C10H10O3 (P-1): calculated and measured properties

### Volume
| source | value | notes |
|---|---|---|
| r2SCAN+rVV10 | 8.82 Å³/atom | calculated |
| lab | 9.52 Å³/atom | 100 K, diffraction |
| lab | 9.65 Å³/atom | 298 K, diffraction |